DFT results

Within PBEsol, NaCa2AsO [P4/mmm] is found to have a stiffness matrix element C13 of 19.97 GPa, a stiffness matrix element C33 of 132.4 GPa, a stiffness matrix element C44 of 41.28 GPa, a Poisson's ratio (Voigt–Reuss–Hill average) of 0.188, a longitudinal acoustic velocity (polycrystalline average) of 6.136 km s⁻¹ and a polycrystalline shear wave velocity of 3.803 km s⁻¹.
Li5AgCu4 [Cmmm] (-1.5% uniaxial strain along [100]) was studied in PBEsol, where its calculated band gap equals 0.00 eV.
Mg2Sb2O7 [C2/m] was studied in PBEsol+D3(BJ), where its ⟨ε_∞⟩ equals 3.442 and its long-wavelength refractive index n_∞ averaged over polarisation directions equals 1.855.
Within SCAN, NaTaF6 [Fm-3m] (remark: doubtful) is found to have a conduction-band effective mass of 6.96 m0.
Within HSE06, La2PdGe [Amm2] is found to have a calculated band gap of 0.00 eV.
Within r2SCAN, Zr2Si [I4/mcm] is found to have a cell volume per atom of 19.4 Å³/atom. Experiment gives Zr2Si (I4/mcm) a volume of 19.39 Å³/atom (diffraction).
Within MACE-MPA-0 (machine-learned potential), CuNb2O6 [P-1] (remark: not the ground state) is found to have a bulk modulus of 93 GPa.
Within AM05, SrZnCdF6 [P312] ((0001) plane strained biaxially by +2%) is found to have a cell volume per atom of 15.7 Å³/atom.
Pt3Ag [C2/m] was studied in HSEsol, where its cell volume per atom equals 15.1 Å³/atom. When Pt3Ag (Pm-3m) is measured, the volume is 14.83 Å³/atom (diffraction).
EuRhGa [P4/nmm] was studied in HSE06, where its bulk modulus equals 44 GPa.
EuGe2-type BaSi2 ((10-10) plane strained biaxially by +0.75%) was studied in SOGGA, where its lowest ω_opt(Γ) (< 0 if imaginary) equals 145.5 cm-1.
Within RS-DDH, TaIrSi [F-43m] is found to have a calculated direct band gap of 1.813 eV.
LaCuO2 [C2/m] was studied in PBEsol, where its bulk modulus equals 110 GPa. In experiments on LaCuO2 (delafossite, rhombohedral, R-3m), the bulk modulus is 154 GPa (powder, high-pressure XRD).
Within PBEsol, stannite Cu2ZnSiTe4 [I-42m] ((100) plane strained biaxially by +2.4%, remaining dimensions unchanged) (remark: doubtful: the gap is so narrow that the bands may be crossed or inverted) is found to have a calculated direct band gap of 0.077 eV. In experiments on unstrained Cu2ZnSiTe4 (tetragonal, I-42m), the band gap is 1.47 eV.
xenotime-type LuPO4 was studied in HSE06, where its calculated band gap equals 8.03 eV. As measured, it has an optical gap of 8.6 eV (host exciton creation energy).
Within PBEsol, 2H-YCuO2 [P63/mmc] is found to have a lowest ω_opt(Γ) (< 0 if imaginary) of 36.11 cm-1, a directionally averaged lattice thermal conductivity κ_L at room temperature of 17.09 W/m·K, a lattice thermal conductivity perpendicular to the c axis at room temperature of 15.61 W/m·K, a κ_L along the c axis at room temperature of 20.05 W/m·K and a directionally averaged lattice thermal conductivity at room temperature without isotope scattering of 17.33 W/m·K.